Compound, Space group, System, Theory, Remark, Result, measured
Hf2TiCrN4, P2/m, -, GGA-PBEsol, doubtful: it includes the strain energy of another functional's geometry, formation energy -1.56 eV/atom, -
Li2PbNAs, P4/mmm, +0.5% biaxial strain in the (001) plane, optB88-vdW, -, "density of states within about 0.2 eV of the Fermi level 0.658 states/eV per atom; energy relative to the unstrained cell 0.373 meV/atom; mean in-plane stress, positive in tension 0.707 GPa", -
Sc2GeSiO7, "Cm, monoclinic", -0.8% equibiaxial strain in (001), GGA-PBEsol, doubtful, hole mass (harmonic mean over directions) 3.077 m_e, -
L12 Ni3Ge, -, 6 GPa, AM05, -, lowest optical phonon at the zone centre (negative if imaginary) 219.2 cm⁻¹, -
CuInTe2, R3m, -0.8% biaxial strain in the (0001) plane, GGA-PBEsol, -, strain normal to the (0001) plane 0.541 %, -
zirconium monosilicide (ZrSi), "P6_3/mmc, hexagonal", -, r²SCAN, doubtful, density of states within about 0.2 eV of the Fermi level 0.174 states/eV per atom, -
HfTiZr2O8, P-42m, -3% uniaxial strain along [001], optB88-vdW, -, "energy relative to the unstrained cell 10.76 meV/atom; uniaxial stress, positive in tension -10.39 GPa", -
ZrTi3O8 (zirconium titanium oxide), "C222, orthorhombic", -, r²SCAN, -, computed band gap 2.66 eV, -
CoNiGeSi, Pm, "+2% uniaxial strain along [001], other dimensions held", MACE-MPA-0 (machine-learned potential), -, "energy relative to the unstrained cell 3.149 meV/atom; uniaxial stress, positive in tension 3.928 GPa", -
Pt6SnSi (platinum tin silicide), "P4/mmm, tetragonal", 1.5 GPa, LAK, -, density of states within about 0.2 eV of the Fermi level 0.312 states/eV per atom, -
Ta3W2Cr3N4 (tantalum tungsten chromium nitride), "P4mm, tetragonal", +2.4% biaxial (001) strain at constant perpendicular cell length, PET-OMAD-S (machine-learned potential), -, "energy relative to the unstrained cell 30.55 meV/atom; mean in-plane stress, positive in tension 17.02 GPa", -
RuCoNi intermetallic, "P2_1/m, monoclinic", +0.5% equibiaxial strain in (100), GGA-PBE, -, net magnetic moment 0.50 μB/atom, -
GeSnO4, "P-42_1m, tetragonal", -, RPBE, -, hole mass (harmonic mean over directions) 1.495 m_e, -
In3GaO6 (indium gallium oxide), "R3, rhombohedral", -3% biaxial (0001) strain at constant perpendicular cell length, GGA-PBEsol, doubtful, energy relative to the unstrained cell 34.21 meV/atom, -
Pb3HfZrTiO9, P3m1, "+2% biaxial strain in the (0001) plane, other dimensions held", GGA-PBEsol, doubtful, mean electron effective mass 0.58 m_e, -
pyrite-type iridium oxide, -, -, LDA, doubtful: it includes the strain energy of another functional's geometry, energy relative to the rutile structure 64.85 meV/atom, -
alumina (Al2O3), "Pnnm, orthorhombic", -, GGA-PBE, without LO-TO splitting, highest zone-center phonon frequency 1151 cm-1, "Al2O3 (corundum, R-3c): highest zone-centre phonon = 751 cm⁻¹ (ceramic, Raman backscattering)"
CoAgCu2 intermetallic, "P4/mmm, tetragonal", 2.5 GPa, r2SCAN+rVV10, -, computed band gap 0.00 eV, -
ZrSi2O6, "C222, orthorhombic", -2.4% equibiaxial strain in (001), rigid-ion Morse (force field), -, "energy relative to the unstrained cell 5.553 meV/atom; mean in-plane stress, positive in tension -2.092 GPa", -
FeTaO2Se2, "P2/m, monoclinic", under uniaxial strain of -1.5% in the [001] direction, PET-OMat-S (machine-learned potential), -, volume 16.7 Å³/atom, -
Sn5S2Se2Te, "R-3m, rhombohedral", -, PW91, -, computed band gap 0.00 eV, -
CrFeCuGa intermetallic, "P4mm, tetragonal", 8 GPa, GGA-PBE, -, volume 12.3 Å³/atom, -
ilmenite-type manganese metagermanate, "R-3, rhombohedral", 20 GPa, LAK, -, net magnetic moment 0.00 μB/atom, -
ZnCd2S2Se, "P3m1, trigonal", -, GGA-PBE, -, formation energy -0.66 eV/atom, -